C4H5O3F3 (P-1): theory against experiment

### Volume
| source | value | notes |
|---|---|---|
| expt. | 9.98 Å³/atom | 100 K, diffraction |
| r2SCAN+rVV10 | 9.34 Å³/atom | calculated |
| PET-OMat-S+D3(BJ) (machine-learned potential) | 9.987 Å³/atom | calculated |
| r2SCAN+D4 | 9.64 Å³/atom | calculated |